{"formula": "TlZnCsF4", "sg": "I4mm, no. 107", "case": "+1% axial strain in the [001] direction", "xc": "HISS+SOC", "calculated minimum direct energy gap [eV]": 5.780}
{"formula": "Nb2HfO4", "sg": "I41/amd, no. 141", "xc": "r2SCAN", "formation energy [eV per atom]": -2.43}
{"formula": "ZnWO4", "sg": "P2/c", "case": "+2% uniaxial strain along [010]", "xc": "AM05", "volume [Å³ per atom]": 11.1, "observed": "unstrained ZnWO4 (P2/c): volume 11.03 Å³/atom (diffraction)"}
{"formula": "ZnCaSrAs2", "sg": "Cmc21, no. 36", "xc": "PET-OMat-S (machine-learned potential)", "formation energy [eV per atom]": -0.99}